Simulation summary

In experiments on NiAs (P63/mmc), the formation enthalpy is -72 kJ/mol, or -0.373 eV/atom (hexagonal, 298 K). nickeline (NiAs) (relaxed from P63/mmc) was studied in revPBE, where its E_f equals -0.18 eV per atom. Within HSE06@PBE, HO [P41212] is found to have a computed lowest direct bandgap of 7.023 eV. LaLuO₂S [P3m1, trigonal] was studied in PBE (remark: doubtful), where its static relative permittivity equals 14.9. In₂GaAl₃P₂N₄ [P1, triclinic] (+3.6% equibiaxial strain in (001), other strain components zero) was studied in PET-OMat-S+D3(BJ) (machine-learned potential), where its E(ε) − E(0) equals 32.42 meV/atom and its average in-plane stress (tensile positive) equals 9.076 GPa. Measurements on TiCu (P4/nmm) at ambient pressure find a volume of 14.22 Å³/atom (diffraction). Within r²SCAN, gamma-TiCu [P4/nmm, tetragonal] (external pressure of 6 GPa) is found to have a volume per atom of 13.6 Å3/atom. SnSi5C6 [Pm] was studied in PBEsol, where its effective mass of electrons equals 0.29 m₀. yttrium scandium indium nitride (YScIn₂N₄) [Cm, monoclinic] (+2% (100) biaxial strain) was studied in PET-MAD-S 1.6 (machine-learned potential), where its E(ε) − E(0) equals 11.96 meV/atom and its average in-plane stress (tensile positive) equals 7.215 GPa. Within PBE, AgNO₃ [R3̄c, rhombohedral] is found to have a D(E) averaged from about 0.2 eV below to about 0.2 eV above EF of 1.110 states/eV per atom. Experiment gives BaTiO3 (P4mm) a volume of 12.85 Å³/atom (diffraction). Within PBE, tetragonal BaTiO₃ is found to have a volume per atom of 13.4 Å3/atom. Within PBE+D3(BJ), WMoSe₂Te₂ [Imm2, orthorhombic] (+2% [001] uniaxial strain) is found to have an effective mass of electrons of 0.54 m₀. Experimentally, Pt (Fm-3m) has a volume of 15.09 Å³/atom (diffraction). Within revTPSS, Pt is found to have a volume per atom of 15.0 Å3/atom. Within rigid-ion Morse (force field), magnesium zinc oxide (Mg₆ZnO₇) [R3̄m, rhombohedral] (-1.6% [0001] uniaxial strain) is found to have an E(ε) − E(0) of 2.015 meV/atom and an axial stress under uniaxial loading (tensile positive) of -4.217 GPa. Pb₂ZrGeO₆ [Pmm2, orthorhombic] was studied in PBE0, where its computed energy band gap equals 4.13 eV. Mg5ZnO6 [Cmmm] (at 12 GPa) was studied in PBEsol, where its lattice parameter a equals 4.133 Å, its unit-cell edge length b equals 12.40 Å, its cell length c equals 4.132 Å, its theoretical density equals 4.436 g cm⁻³, its mean nearest-neighbour distance equals 2.057 Å and its minimum first-shell distance around Mg equals 2.046 Å. WMoO6 [P4mm] (+1.6% uniaxial strain along [100]) was studied in MACE-MPA-0 (machine-learned potential), where its volume per atom equals 14.6 Å3/atom. Within r²SCAN+D3(BJ), magnesium tin oxide (MgSn₅O₆) [Cm, monoclinic] is found to have an E_f of -1.61 eV per atom.